Simulation summary

With r2SCAN0, we obtain for Tl2CeP2S7 (space group P21/c) a spin moment at the Ce site of 0.99 Bohr magnetons.

Calculations on CsYCdSe$_3$ (space group No. 63) with HSE06 yield a theoretical band gap of 3.09 eV. As measured, it has an optical gap of 2.54 eV (for light along the 11.1 Å axis, at an unstated temperature, by optical absorption, on a single crystal).